Computed values

- CeO2 (I41/amd): LDA wavenumber of the lowest-lying optical phonon at the Brillouin zone centre (negative if imaginary) 111.1 1/cm, ⟨ε∞⟩ 5.774 [experiment: CeO2 (Fm-3m): electronic permittivity = 5.31 (single crystal, transmissivity and reflectivity)]